compound; symmetry; case; functional; result; experimental value
Sn2GeSi; I2_12_12_1, #24; -; revPBE; average volume per atom 29.7 Å^3/atom; -
FeSi; P6_3/mmc, #194; -; DFT (LDA); "DOS near EF (about ±0.2 eV) 1.256 states/eV per atom; average vF 2.316 10⁵ m/s; spin polarization around the Fermi energy -50.22 %; maximum spin magnetic moment on a single atom 1.276 Bohr magnetons"; -
YLuAl2O6; P-3m1, #164; -; DFT-PBE; E_f -3.26 eV/atom; -
Sn3GeSi2; P3m1, #156; +1% biaxial strain in the (10-10) plane; DFT-PBE; average volume per atom 28.9 Å^3/atom; -
GaIn2AsSb2; P3m1, #156; -; MACE-MPA-0 (machine-learned potential); E_f -0.16 eV/atom; -
skutterudite NiP3; -; -; SevenNet-l3i5 (machine-learned potential); average volume per atom 14.9 Å^3/atom; volume 14.92 Å³/atom (diffraction)
HfZr3S8; P1; -; DFT-PBE; theoretical min. direct gap 1.025 eV; -
Nb4TaN5; I4/mmm, #139; -; DFT (LDA); DOS near EF (about ±0.2 eV) 0.497 states/eV per atom; -
Sr2NiWO6; I4/m; -; DFT-PBEsol; maximum spin magnetic moment on a single atom 1.573 Bohr magnetons; ordered moment 1.9 μB (for Ni, give or take 0.2, at 1.5 K, by neutron diffraction, on a powder)
NaCdBO3; C2/c, #15; -; DFT-r2SCAN; "ρ 4.541 g/cm³; average distance from each atom to its closest neighbor 1.723 Å; lattice constant a 5.137 Å; cell parameter along the b axis 9.266 Å; unit cell dimension c 6.148 Å; angle between the a and c axes of the conventional cell 103.9 °"; -
Ga2NAs; P3m1; -1% biaxial strain in the (10-10) plane; PET-OMAD-S (machine-learned potential); average volume per atom 16.5 Å^3/atom; -
HgGeBi2; P3m1, #156; -; DFT-r2SCAN; "DOS near EF (about ±0.2 eV) 0.440 states/eV per atom; average vF 4.303 10⁵ m/s"; -
hexagonal Na3Sb; -; -1.5% biaxial strain in the (0001) plane; PBE+D3(BJ); average volume per atom 27.1 Å^3/atom; unstrained Na3Sb (P63/mmc): volume 29.48 Å³/atom (diffraction)
SnSi4Ge5; I-4m2, #119; -; DFT-r2SCAN; E_f 0.05 eV/atom; -
Ba2ZrTiO6; Fm-3m, #225; -; DFT-PBE; "min. optical phonon freq. at Γ (imag. as negative) 84.10 cm^-1; mean electronic dielectric constant ε∞ 5.636; static refractive index n(0) averaged over directions 2.374; birefringence (ne − no) 0.000"; -
In4PSb3; Cm; -; PET-OMAD-S (machine-learned potential); average volume per atom 32.1 Å^3/atom; -